With r2SCAN+rVV10, we obtain for a neutral Ti-on-Te antisite defect (TiTe) (next to 2 Ti and 1 Zr) in ZrTi₂SnTe₈ (P2/m) (24-atom cell, μi = μi(pure element)) (remark: doubtful: it includes the strain energy of another functional's geometry) a defect formation energy of 1.89 eV.
Calculations on a neutral vacant Li site (VLi) (site 2 of 2) in Li₃In (I4/mmm) (supercell size: 32 atoms) with DFT (r2SCAN) yield a density of states within about 0.4 eV of the Fermi level of 0.375 states/eV per atom.
Calculations on In₃GaSe₃S (P3m1) with HSE06@PBE yield a theoretical widest gap near the Fermi level of 0.929 eV and a theoretical gap between filled and empty levels of 0.929 eV.
Calculations on L10 NiPt (P4/mmm) with DFT (PBEsol) yield a bulk modulus of 251 GPa.
With DFT (LDA), we obtain for the corundum-type Ga₂O₃(0001) surface (film thickness 6.7 Å) (remark: doubtful: it includes the strain energy of another functional's geometry) a surface energy of 1.16 J/m2.
Calculations on the 2H-SiC(112̄0) surface (P6₃mc) (hydrogen-terminated film, 6.2 Å thick) with MACE-MPA-0 (machine-learned potential) yield a surface energy relative to the bulk and H2 molecules of -0.384 J/m².
Calculations on InGaAl2P4 (Pm) with DFT (PBE) yield a volume of 22.2 Å³/atom.
With vdW-DF-cx, we obtain for the BiAs(100) surface (C2/m) (film thickness 7.2 Å) a work function of 4.29 eV.
Calculations on the Nb₂VSn(010) surface (Ama2) (film thickness 7.3 Å) with DFT (LDA) yield a density of states within about 0.2 eV of the Fermi level of 1.155 states/eV per atom.
With PET-OMAD-S (machine-learned potential), we obtain for a neutral vacant Ti site (VTi) (next to 6 N) in Ti₅CN₄ (C2/m) (30-atom cell, μi = μi(pure element)) a defect formation energy of 4.02 eV.
Calculations on HfTaSSe₃ (Cm) with vdW-DF (remark: doubtful: it includes the strain energy of another functional's geometry) yield an energy of formation of -1.11 eV/atom.
With rev-vdW-DF2, we obtain for As substituting for Se (next to 6 Bi) in GeBi2Se2Te2 (R3m) (1 in 8) a lattice constant a of 4.215 Å, a lattice constant c of 40.20 Å, a mean distance from the doped site to its 6 nearest neighbours of 3.026 Å and a change in volume per atom of -1.300 %.
With r2SCAN+D3(BJ), we obtain for BiTeCl (P6₃mc) a mean electron mass of 0.21 m_e. Experiment gives BiTeCl (P63mc) an electron mass of 0.2 m_e (doped, in the basal plane, Shubnikov-de Haas oscillations).
With DFT (PBE), we obtain for a neutral vacant O site (VO) (site 1 of 2) in ordered Mg₀.₅Zn₀.₅O (Pmc2₁) (supercell size: 32 atoms) a mean outward shift of the defect site's first shell of neighbours of -0.110 Å and a largest shift of a host atom of 0.291 Å.
Calculations on the ordered Mg₀.₅Cd₀.₅Te(112̄0) surface (P3m1) (film thickness 6.9 Å) with DFT (PBEsol) yield an electron affinity of 3.46 eV.
Calculations on Bi substituting for Si in zinc-blende SiGe (F-43m) (1 in 16) with DFT (LDA) yield a substitution energy of 1.35 eV.